Calculated properties

We ran WC on As3Ga4P [P-43m] and found that its shear modulus (Hill average) is 43.97 GPa, its Young's modulus (Hill average) is 109.2 GPa, its elastic constant C11 is 111.8 GPa, its elastic constant C12 is 49.91 GPa and its elastic constant C44 is 55.62 GPa.
When CuScO2 [P63/mmc] (on the lattice of CuInO2) is calculated with LDA, the shear modulus (Hill average) is 52.46 GPa, the Young's modulus (Hill average) is 136.3 GPa, the elastic constant C11 is 178.3 GPa, the elastic constant C12 is 46.93 GPa and the elastic constant C13 is 72.44 GPa.
In experiments on HfN (Fm-3m), the shear modulus is 202 GPa (cubic), the Young's modulus is 420 GPa (ceramic, 298 K, stoichiometric, porosity unknown), the Poisson's ratio is 0.25 (cubic) and the Debye temperature is 421 K (B1, calorimetric, computed per mole of metal atoms only, low-temperature specific heat). When rock-salt HfN [Fm-3m] is calculated with CHGNet 0.3.0 (machine-learned potential), the shear modulus (Hill average) is 45.01 GPa, the Young's modulus (Hill average) is 127.3 GPa, the Poisson's ratio (Hill average) is 0.414, the longitudinal speed of sound in a polycrystal is 4.738 km/s, the transverse speed of sound in a polycrystal is 1.810 km/s and the elastic Debye temperature is 269.8 K.
Experiment gives Si (Fd-3m) a shear modulus of 66.2 GPa, a Young's modulus of 160 GPa (298 K) and a Poisson's ratio of 0.27 (single crystal, in (100) plane). Experiment gives Si (diamond, Fd-3m) a Knoop hardness of 1150 kgf/mm² (300 K). When open-framework silicon (Si24) [Cmcm] is calculated with PBE, the shear modulus (Hill average) is 47.24 GPa, the Young's modulus (Hill average) is 117.7 GPa, the energy relative to the lonsdaleite structure is 79.16 meV/atom, the Poisson's ratio (Hill average) is 0.246 and the Vickers hardness (empirical estimate) is 7.134 GPa.
We ran MACE-MPA-0+D3(BJ) (machine-learned potential) on CdO6Sn5 [Cm] and found that its shear modulus (Hill average) is 16.56 GPa, its Young's modulus (Hill average) is 44.71 GPa, its Poisson's ratio (Hill average) is 0.350, its longitudinal speed of sound in a polycrystal is 3.411 km/s, its transverse speed of sound in a polycrystal is 1.639 km/s and its elastic Debye temperature is 209.3 K.
We ran PET-OMAD-S (machine-learned potential) on C5HfNb2Ta2 [Cm] and found that its shear modulus (Hill average) is 151.4 GPa and its Young's modulus (Hill average) is 384.7 GPa.
When Co4MoTi [F-43m] is calculated with MACE-MPA-0 (machine-learned potential), the shear modulus (Hill average) is 61.42 GPa, the Young's modulus (Hill average) is 164.9 GPa, the elastic constant C11 is 243.3 GPa, the elastic constant C12 is 140.4 GPa, the elastic constant C44 is 69.17 GPa and the Poisson's ratio (Hill average) is 0.343.
When Co3Fe2Ni3 [Pmmm] is calculated with EAM (force field), the shear modulus (Hill average) is 60.42 GPa and the Young's modulus (Hill average) is 161.1 GPa.
We ran PET-MAD-S 1.6 (machine-learned potential) on InN2Sc [P3m1] and found that its shear modulus (Hill average) is 121.2 GPa, its Young's modulus (Hill average) is 301.7 GPa, its elastic constant C11 is 387.2 GPa, its elastic constant C12 is 111.0 GPa, its elastic constant C13 is 95.98 GPa and its elastic constant C33 is 387.4 GPa.
When CdMgSe3Zn [P3m1] is calculated with SevenNet-l3i5 (machine-learned potential), the shear modulus (Hill average) is 16.95 GPa, the Young's modulus (Hill average) is 45.40 GPa, the elastic constant C11 is 73.40 GPa, the elastic constant C12 is 34.66 GPa, the elastic constant C13 is 31.84 GPa and the elastic constant C33 is 81.49 GPa.
When BiPb [Fm-3m] is calculated with PET-OMat-S (machine-learned potential), the shear modulus (Hill average) is 13.92 GPa, the Young's modulus (Hill average) is 37.82 GPa, the elastic constant C11 is 98.30 GPa, the elastic constant C12 is 17.64 GPa, the elastic constant C44 is 5.50 GPa and the Poisson's ratio (Hill average) is 0.358.
We ran MACE-MPA-0 (machine-learned potential) on Ge3PdPt3Si [Pm] and found that its shear modulus (Hill average) is 47.69 GPa, its Young's modulus (Hill average) is 128.8 GPa, its Poisson's ratio (Hill average) is 0.350, its longitudinal speed of sound in a polycrystal is 4.165 km/s, its transverse speed of sound in a polycrystal is 1.998 km/s and its elastic Debye temperature is 263.9 K.
We ran SevenNet-l3i5 (machine-learned potential) on NiRuSi2 [P21] and found that its shear modulus (Hill average) is 62.31 GPa and its Young's modulus (Hill average) is 170.4 GPa.
Experimentally, unstrained HgTe (F-43m) has a shear modulus of 14.7 GPa and a Young's modulus of 39.4 GPa (290 K, Hill average from single-crystal stiffnesses). We ran PET-MAD-S 1.6+D3(BJ) (machine-learned potential) on wurtzite mercury telluride (lattice parameters set to CdTe values) and found that its shear modulus (Hill average) is 12.96 GPa, its Young's modulus (Hill average) is 35.43 GPa, its elastic constant C11 is 63.20 GPa, its elastic constant C12 is 39.09 GPa, its elastic constant C13 is 29.53 GPa and its elastic constant C33 is 78.20 GPa.
When Cl4Li2Mn [Fmmm] is calculated with MACE-MPA-0 (machine-learned potential), the shear modulus (Hill average) is 21.22 GPa, the Young's modulus (Hill average) is 52.90 GPa, the Poisson's ratio (Hill average) is 0.246, the longitudinal speed of sound in a polycrystal is 5.038 km/s, the transverse speed of sound in a polycrystal is 2.924 km/s and the elastic Debye temperature is 355.1 K.
We ran PET-MAD-S 1.6 (machine-learned potential) on MoNbSi8W2 [P2/m] and found that its shear modulus (Hill average) is 164.2 GPa, its Young's modulus (Hill average) is 380.9 GPa, its Poisson's ratio (Hill average) is 0.160, its longitudinal speed of sound in a polycrystal is 7.140 km/s, its transverse speed of sound in a polycrystal is 4.542 km/s and its elastic Debye temperature is 623.1 K.